Computed values

Formula & Space group & Case & Theory & Average volume per atom [Å3/atom] & measured \\
\hline
Cs2V2As2S & Cmmm & - & r2SCAN+rVV10 & 27 & - \\
GaB & #204 & - & DFT-r2SCAN & 14 & - \\
VAu$_5$BeSb$_3$ & #8 & - & r2SCAN+rVV10 & 20 & - \\
Ru$_3$AlSb$_4$ & #6 & - & r2SCAN+rVV10 & 19 & - \\
ZnZrWO$_6$ & #60 & - & r2SCANh & 11 & - \\
NbNi$_2$P$_2$ & #164 & - & r2SCAN+rVV10 & 13 & - \\
GaTiIrO$_5$ & #9 & - & r2SCAN+U & 11 & - \\
NbN$_2$ & #12 & - & DFT-r2SCAN & 12 & - \\
BaPt$_2$O$_5$ & #164 & - & DFT-r2SCAN & 14 & - \\
As$_2$Te$_3$ & #206 & - & r2SCAN+D4 & 31 & As2Te3 (C2/m): volume = 28.47 Å³/atom (diffraction) \\
MgMnRhSn & #119 & - & DFT-r2SCAN & 17 & - \\
NbNi3P3 & Cm & no spin & r2SCAN+rVV10 & 13 & - \\
La2VO5 & Pnma & - & r2SCAN+U & 15 & - \\
Zr4PtSi4 & C2/m & - & DFT-r2SCAN & 17 & - \\
Fe$_4$SnSe$_3$S$_2$ & #11 & - & r2SCAN+rVV10 & 21 & - \\
LaMoO$_4$ & #129 & - & r2SCAN+U & 15 & - \\